Cu4WO5 (space group I-4) by r²SCAN+U+rVV10 → calculated least direct gap 0.66 eV
Bi4O7 (space group P-1) by r²SCAN+D4 → volume 15.4 Å³ per atom [expt.: volume 15.47 Å³/atom (diffraction)]